Chevrel Mo3Se4: calculated and measured properties

### Density
| source | value | notes |
|---|---|---|
| lab | 6.81 g/cm³ | rhombohedral Chevrel phase |
| lab | 6.8 g/cm³ | X-ray density from lattice parameters |
| DFT-PBEsol | 6.93 g/cm³ | calculated |
| r²SCAN+rVV10 | 6.7 g/cm³ | calculated |
| DFT-r2SCAN | 6.46 g/cm³ | calculated |

### Lattice constant a
| source | value | notes |
|---|---|---|
| lab | 9.54 Å | - |
| lab | 9.545 Å | diffraction |
| lab | 9.567 Å | rhombohedral Chevrel phase |
| DFT-r2SCAN | 9.726 Å | calculated |

### Debye temperature
| source | value | notes |
|---|---|---|
| lab | 177 K | Chevrel phase, ceramic, calorimetric, nominal Mo6.3Se8 sample, heat pulse calorimetry |
| DFT-r2SCAN | 209 K | calculated |

### Volume
| source | value | notes |
|---|---|---|
| lab | 21.06 Å³/atom | diffraction |
| GFN1-xTB (tight binding) | 22.89 Å³/atom | calculated |
| r²SCAN+rVV10 | 21.38 Å³/atom | calculated |
| MACE-MPA-0 (machine-learned potential) | 22.4 Å³/atom | calculated |
| DFT-r2SCAN | 22.19 Å³/atom | calculated |
| DFT-PBEsol | 20.67 Å³/atom | calculated |

### Band gap
| source | value | notes |
|---|---|---|
| lab | 0 eV | Chevrel phase, a metal, no gap |
| OFR2 | 0.00 eV | calculated |
| DFT-HSE06 | 0.00 eV | calculated |
| PBEsol+DMFT | 0.00 eV | calculated |
| DFT-r2SCAN | 0.00 eV | calculated |
| WC | 0.00 eV | calculated |
| r²SCAN+rVV10 | 0.00 eV | calculated |
| DFT-PBEsol | 0.00 eV | calculated |
| GFN1-xTB (tight binding) | 0.00 eV | calculated |

### Lattice constant c
| source | value | notes |
|---|---|---|
| lab | 11.21 Å | - |
| lab | 11.176 Å | rhombohedral Chevrel phase |
| DFT-r2SCAN | 11.35 Å | calculated |